First-principles data

Q: What does r2SCAN+D3(BJ) give for RaSnF6 (R-3) (at 3 GPa)?
A: The total (electronic + ionic) dielectric constant is 7.2.

Task: estimate the DFT-PBEsol result for Cd2 Mg1 Se1 Te2 (#8) (remark: doubtful).
Answer: total (electronic + ionic) dielectric constant 10.2

Q: What does DFT-PBEsol give for Ba3Ti2O7 (Fmm2) (at 7.5 GPa)?
A: The total (electronic + ionic) dielectric constant is 121.5.

Task: estimate the DFT-r2SCAN result for Ba2 Ge1 O6 Si1 (#4) (remark: doubtful: this method may have relaxed the cell to another structure than the given one).
Answer: total (electronic + ionic) dielectric constant 10.4

Q: What does DFT-PBEsol give for Al3 As1 P2 (#21)?
A: The total (electronic + ionic) dielectric constant is 10.9.

Q: What does DFT-PBEsol give for Pb3O4 (red lead) (#55) (under biaxial strain of -1.5% in the (100) plane)?
A: The total (electronic + ionic) dielectric constant is 26.0.
In the lab, unstrained Pb3O4 (P42/mbc) shows a static permittivity of 17.8.

Q: What does DFT-PBEsol give for Cs1 In2 K1 O2 (#8)?
A: The total (electronic + ionic) dielectric constant is 11.7.

Task: estimate the DFT-PBEsol result for Na3 S2 Sb1 Se2 (#42) (remark: doubtful).
Answer: total (electronic + ionic) dielectric constant 12.8

Task: estimate the r2SCAN+D3(BJ) result for MgCu2SiS4 (I-42m).
Answer: total (electronic + ionic) dielectric constant 8.1

Q: What does DFT-r2SCAN give for Cd1 Mg1 S1 Se1 (#115)?
A: The total (electronic + ionic) dielectric constant is 7.9.

Q: What does DFT-PBEsol give for Ca1 O8 Sn2 Sr3 (#6)?
A: The total (electronic + ionic) dielectric constant is 12.7.

Q: What does DFT-PBEsol give for Ge1 O8 Si2 Sn1 (#71)?
A: The total (electronic + ionic) dielectric constant is 14.2.

Task: estimate the r2SCAN+D3(BJ) result for RaMgPH (P3m1).
Answer: total (electronic + ionic) dielectric constant 13.7

Task: estimate the DFT-PBEsol result for As1 Ga1 H1 K1 (#156) (remark: doubtful).
Answer: total (electronic + ionic) dielectric constant 11.8

Task: estimate the DFT-PBEsol result for LiNaAlGaS4 (I-4).
Answer: total (electronic + ionic) dielectric constant 7.7

Task: estimate the DFT-PBEsol result for Ga1 O2 P1 Se2 (#1).
Answer: total (electronic + ionic) dielectric constant 8.1

Q: What does DFT-PBEsol give for post-perovskite MgGeO3 (Cmcm) (+2.25% uniaxial strain along [010])?
A: The total (electronic + ionic) dielectric constant is 23.3.
When unstrained MgGeO3 (Pbca) is measured, the static permittivity is 6.8 (polycrystal, microwave dielectric measurement).

Q: What does DFT-PBEsol give for K2TlAsF6 (R3)?
A: The total (electronic + ionic) dielectric constant is 26.5.

Q: What does DFT-PBEsol give for B4 Ga1 In1 N6 (#8) (remark: doubtful)?
A: The total (electronic + ionic) dielectric constant is 11.3.

Q: What does DFT-r2SCAN give for Mg1 Se1 Te4 Zn4 (#160) (at 2 GPa)?
A: The total (electronic + ionic) dielectric constant is 9.5.

Task: estimate the DFT-PBEsol result for Ag1 Au1 Cs2 K1 P2 Rb1 (#1) (remark: doubtful).
Answer: total (electronic + ionic) dielectric constant 13.0

Task: estimate the DFT-r2SCAN result for scheelite lanthanum niobate (uniaxial ε_[001] = +3%, ε_⊥ = 0).
Answer: total (electronic + ionic) dielectric constant 16.7
As measured, unstrained LaNbO4 (C2/c) has a static permittivity of 19.3 (powder, microwave dielectric measurement).

Q: What does DFT-r2SCAN give for B2 Ga1 In1 N4 (#38)?
A: The total (electronic + ionic) dielectric constant is 18.5.

Task: estimate the DFT-r2SCAN result for F3 O4 Sb1 Sn3 (#146).
Answer: total (electronic + ionic) dielectric constant 17.6